perovskite LaYO<sub>3</sub>, external pressure of 3 GPa; PET-OMAD-S (machine-learned potential); V/N 14.9 Å³/atom
NiSi<sub>2</sub> in Fm-3m, (111)-plane biaxial strain: +3.6%; PBEsol+DMFT; computed band gap E<sub>g</sub> 0.00 eV
CsHTe in P21/m; DFT-PBEsol; ΔH<sub>f</sub> -0.54 eV/atom
Zr2AlC in R3m, on the lattice of Ti2AlC; DFT-r2SCAN; average nearest-neighbour interatomic distance 2.328 angstrom; avg. NN distance at the Zr site (3 neighbors) 2.176 angstrom
HfMo2O in Cmmm; DFT-r2SCAN; min. optical phonon freq. at Γ (imag. as negative) -110.8 cm^-1
Y<sub>4</sub>SbP<sub>2</sub>Se in P2/m, same cell size and shape as Y<sub>4</sub>AsP<sub>2</sub>Se; DFT-HSE06; density of states within about 0.2 eV of the Fermi energy 0.208 states/eV per atom
Te<sub>4</sub>As<sub>3</sub>PI<sub>4</sub> in P3m1, ε_[1-100] = +0.8%, uniaxial; HSE06+D3(BJ); computed smallest valence-to-conduction band gap at the same k-point 1.448 eV
Fe3Al in Fm-3m, +3.6% biaxial strain in the (111) plane; LAK; density of states within about 0.2 eV of the Fermi energy 0.683 states/eV per atom; average electron speed at the Fermi level 3.669 10⁵ m/s; spin polarization ratio near the Fermi energy -56.63 %; maximum local spin moment 2.945 Bohr magnetons; strain-induced change in total energy 26.13 meV/atom; avg. in-plane stress (+ = tension) 9.345 GPa; vs experimental value: unstrained Fe3Al (ordered bcc, Fm-3m): ordered moment 2.14 μB (for Fe, Fe site with eight Fe neighbours)
Hf<sub>2</sub>PtSSe<sub>5</sub> in P3m1, external pressure of 4 GPa; MN15-L (remark: doubtful: the gap is so narrow that the bands may be crossed or inverted); computed smallest valence-to-conduction band gap at the same k-point 1.186 eV
Br6 K2 Lu1 Rb1 in R3; MACE-MPA-0 (machine-learned potential); bulk elastic modulus 11 GPa
CaMgSbH in P4/nmm; DFT-r2SCAN; min. optical phonon freq. at Γ (imag. as negative) 86.15 cm^-1
AgSr<sub>2</sub>LaSe<sub>4</sub> in P2/m; DFT-HSE06; bulk elastic modulus 48 GPa
ZnGeO<sub>3</sub> ilmenite; DFT-r2SCAN (remark: without LO-TO splitting); top zone-centre optical mode 708 cm^-1
In<sub>3</sub>AlAs<sub>2</sub>P<sub>2</sub> in Cmm2; PET-OMAD-S (machine-learned potential); ΔH<sub>f</sub> -0.26 eV/atom
fluorite-type PtGa2 in Fm-3m, -1% uniaxial strain along [001]; TPSS; V/N 17.6 Å³/atom; vs experimental value: unstrained PtGa2 (Fm-3m): volume 17.21 Å³/atom (diffraction)
CsKTiF<sub>6</sub> in P312; r²SCAN+D3(BJ); computed smallest valence-to-conduction band gap at the same k-point 5.578 eV
Au<sub>2</sub>MnGeSe<sub>4</sub> in I-42m; DFT-r2SCAN; V/N 25.2 Å³/atom
PdIn in Pm-3m; DFT (LDA); density of states within about 0.2 eV of the Fermi energy 0.345 states/eV per atom; average electron speed at the Fermi level 10.06 10⁵ m/s
scheelite-type SrMoO<sub>4</sub> in I4<sub>1</sub>/a, (100)-plane biaxial strain: +4.5%; DD-RSH-CAM; computed smallest valence-to-conduction band gap at the same k-point 7.102 eV
Ag<sub>3</sub>TiF<sub>7</sub> in Cm; DFT-r2SCAN; m<sub>e</sub>* 0.74 m_e
NbRu4Zn2Ge in P4/mmm; DFT-PBEsol; min. optical phonon freq. at Γ (imag. as negative) 103.2 cm^-1; 300 K lattice-scattering resistivity in the basal plane 18.27 μΩ cm; ρ<sub>ph</sub>(300 K) along c 20.13 μΩ cm; electron-phonon coupling strength λ 0.349; mean free path of electrons at 300 K 5.446 nm
Cu<sub>3</sub>Si<sub>2</sub> in R-3m, +1.12% [0001]/[1-100] shear strain; PET-OMAD-S (machine-learned potential); min. optical phonon freq. at Γ (imag. as negative) 86.77 cm^-1
NaFeS<sub>3</sub> in R-3; PBEsol+DMFT; max. long-lived d moment (PM state) 0.394 Bohr magnetons; maximum equal-time d-shell moment 1.758 Bohr magnetons
ZrTaRu in I4mm; DFT-r2SCAN; computed band gap E<sub>g</sub> 0.00 eV
CrB-type ScSi in Cmcm, -3% uniaxial strain along [010]; HISS; V/N 17.5 Å³/atom
Cs<sub>2</sub>MoF<sub>5</sub> in P4/mmm, (001)-plane biaxial strain: +1.5%; PET-OMat-S (machine-learned potential) (remark: not the ground state); min. optical phonon freq. at Γ (imag. as negative) 31.47 cm^-1
HfMo<sub>2</sub>VC<sub>4</sub> in I4/mmm; DFT-r2SCAN; computed band gap E<sub>g</sub> 0.00 eV
Rh<sub>3</sub>NiGa<sub>2</sub> in P-3m1, +1.5% [0001]/[11-20] shear strain; DFT-HSE06; magnetic moment per atom 0.31 μB per atom
SrCa2Se3 in P-3m1; GAM; Debye temperature (elastic) 289.6 K
W<sub>3</sub>MoS<sub>3</sub>Se<sub>5</sub> in P3m1, (0001)-plane biaxial strain: -2%; PET-OMAD-S+D3(BJ) (machine-learned potential); strain-induced change in total energy 12.90 meV/atom; avg. in-plane stress (+ = tension) -5.980 GPa
TeSe<sub>2</sub> in C2/m, ε_[001] = +1%, uniaxial; rVV10; strain-induced change in total energy 0.422 meV/atom; uniaxial stress σ (positive in tension) 0.477 GPa
ZrZnSn2 in P4/mmm, on the lattice of ZrZnAl2; OFR2; density of states within about 0.2 eV of the Fermi energy 0.441 states/eV per atom; average electron speed at the Fermi level 7.160 10⁵ m/s